Simulation summary

SevenNet-0 (machine-learned potential) predicts that WNi₂ (space group #63) has a polycrystalline shear modulus in the Voigt-Reuss-Hill approximation of 59.36 GPa, a VRH Young's modulus of 165.4 GPa, a ν (Hill average) of 0.393, a polycrystalline longitudinal sound velocity of 5.004 km/s, a speed of sound (shear waves, polycrystal) of 2.102 km/s and a Debye temperature from elastic wave velocities of 305.7 K.

r2SCAN+SOC gives stannite Ag₂ZnGeS₄ a reciprocal of the direction-averaged inverse hole effective mass of 0.456 m_0.

DFT (r2SCAN) predicts that Ba2Mg2P2O (space group P63/mmc) has a cell volume per atom of 23.7 Å^3/atom.

DFT (r2SCAN) predicts that ScPt2In (space group Fm-3m) has a DOS near EF (about ±0.2 eV) of 0.423 states/eV per atom, a ⟨vF⟩ of 7.946 10⁵ m/s, an intraband plasma frequency ωp (isotropic average) of 6.423 eV and a ρ × λ (directional average) of 9.771 10⁻¹⁶ Ω m².

PET-MAD-S 1.6 (machine-learned potential) gives KRbLi₂S₂ (space group #99) a directionally averaged lattice thermal conductivity κL at 300 K of 2.000 W/(m·K), a phonon thermal conductivity κph in the plane normal to c at 300 K of 2.426 W/(m·K), a phonon thermal conductivity along the c-axis at 300 K of 1.148 W/(m·K) and a lattice thermal conductivity (κxx + κyy + κzz)/3 at 300 K with one isotope per element of 2.013 W/(m·K).

CHGNet 0.3.0 (machine-learned potential) predicts that In₃Al₃NP₅ (space group #156) has a cell volume per atom of 21.5 Å^3/atom.

revTPSS predicts that delafossite PdCoO₂ (+3.6% shear strain between [11-20] and [0001]) has a DOS near EF (about ±0.2 eV) of 0.159 states/eV per atom and a ⟨vF⟩ of 5.321 10⁵ m/s.

DFT-PBEsol predicts that CuInSe2 (space group P-4m2) (+3% biaxial strain in the (001) plane) (remark: without LO-TO splitting) has a highest phonon wavenumber at q = 0 (without LO–TO splitting) of 194 cm-1. In experiments on unstrained CuInSe2 (I-42d), the highest zone-centre phonon is 212 cm⁻¹ (unpolarised far-infrared reflectivity).

vdW-DF-C09 gives Hf₃Rh₆Zn₂Ga (space group #71) (remark: doubtful: it includes the strain energy of another functional's geometry) an alloy formation enthalpy from the Fm3̄m parent compounds HfRh₂Zn and HfRh₂Ga of -4.293 meV atom⁻¹.

PET-OMAD-S (machine-learned potential) gives Na₂HgGeSe₄ (space group #121) a formation energy from the elements of -0.60 eV/atom.

HSE06+D3(BJ) predicts that PtTe (space group #166) (+1.6% biaxial strain in the (0001) plane) has a lowest q = 0 optical phonon frequency ν_opt (minus sign if imaginary) of 94.31 cm-1.

PET-OMAD-S (machine-learned potential) gives ordered Ge₀.₂₅Si₀.₇₅ (space group #115) (+0.75% biaxial strain in the (001) plane) a strain-induced change in total energy of 0.953 meV atom⁻¹ and a mean in-plane normal stress in the tension-positive convention of 0.982 GPa.

optB88-vdW gives CsRbV₂As₄ (space group #216) a DOS near EF (about ±0.2 eV) of 0.592 states/eV per atom.

AM05 predicts that BaIr (space group #166) has a DOS near EF (about ±0.2 eV) of 1.365 states/eV per atom, a ⟨vF⟩ of 2.568 10⁵ m/s and a maximum atom-resolved spin moment of 0.000 Bohr magnetons.

hybrid DFT (HSE06) predicts that Zn₂CuAs (space group #225) has a cell volume per atom of 15.9 Å^3/atom.

PBEsol on HSE06 bands + spin-orbit coupling gives KSr₂SbO (space group #123) an isotropically averaged electron mobility μe at 300 K of 130.8 cm2/V·s, a basal-plane electron mobility at 300 K of 64.17 cm2/V·s, an electron mobility along the c axis at 300 K of 264.0 cm2/V·s, a Tr(μh)/3 at T = 300 K of 83.57 cm2/V·s, a μh,ab (300 K) of 96.83 cm2/V·s and a mobility of holes in the c direction at 300 K of 57.05 cm2/V·s.